First-principles data

[r2SCAN+D3(BJ)] ZnTiF6 in #148: enthalpy of formation = -3.28 eV/atom
[BEEF-vdW] BaPdH2 in R-3m: enthalpy of formation = -0.50 eV/atom
[PET-OMAD-S (machine-learned potential)] löllingite (FeAs2): V/N = 14.8 Å³/atom [experiment: volume 15.23 Å³/atom (diffraction)]
[GGA-PBEsol] ordered Mg0.25Cd0.25Zn0.5Te in #111 (remark: doubtful: two programs disagree under PBEsol): direction-averaged n(0) = 2.836
[OFR2] ZnY2O4 in #227: calculated electronic band gap = 2.67 eV
[r2SCAN+D3(BJ)-ATM+SOC] Rb2KAu3Sb2 in #166, at 2 GPa: V/N = 29.5 Å³/atom
[r²SCAN] SbNO in #9: V/N = 20.1 Å³/atom
[r2SCAN+D3(BJ)] SrMgZnGa2 in #119: V/N = 21.4 Å³/atom
[r2SCAN-L] TaRu2Cu in #119, in the TaRu2Pt lattice: mean density of states in a window of roughly ±0.2 eV centred on EF = 0.936 states/eV per atom, mean Fermi velocity ⟨vF⟩ = 2.687 10⁵ m/s, spin polarisation in the vicinity of the Fermi level = 20.66 %, maximum site-projected spin moment = 0.730 Bohr magnetons
[HSE] RhPdZnAl in #99, at 3 GPa: calculated electronic band gap = 0.00 eV
[PET-OMAD-S (machine-learned potential)] RbLaSe2 in P-3m1: softest optical mode frequency at q = 0 (negative if unstable) = 55.40 1/cm, direction-averaged lattice contribution to the thermal conductivity at 300 K = 1.527 W m⁻¹ K⁻¹, lattice thermal conductivity perpendicular to the c axis at 300 K = 1.710 W m⁻¹ K⁻¹, κph ∥ c at 300 K = 1.161 W m⁻¹ K⁻¹, isotropic average of the lattice thermal conductivity tensor at 300 K in the absence of isotopic disorder = 1.533 W m⁻¹ K⁻¹
[TM] Ge2SSe3 in P-1, on the lattice of Hf2SSe3: mean density of states in a window of roughly ±0.4 eV centred on EF = 0.416 states/eV per atom
[PET-OMAD-S (machine-learned potential)] HfZr5Ga3N3 in #8: isotropic aggregate VS = 3.207 km/s, elastic-constant Debye temperature TD = 423.9 K
[PBEsol+DMFT] Co4Al3Ge in #123: largest lasting magnetic moment of any d shell in the paramagnetic regime = 0.290 Bohr magnetons, largest instantaneous d-shell magnetic moment = 1.339 Bohr magnetons, quasi-particle mass in units of the bare band mass = 1.518
[GGA-PBEsol] LaZnAsO in R-3m: softest optical mode frequency at q = 0 (negative if unstable) = 53.86 1/cm
[PBEsol+DMFT] CrAl in #221 (remark: not the ground state): largest lasting magnetic moment of any d shell in the paramagnetic regime = 2.806 Bohr magnetons, largest instantaneous d-shell magnetic moment = 3.216 Bohr magnetons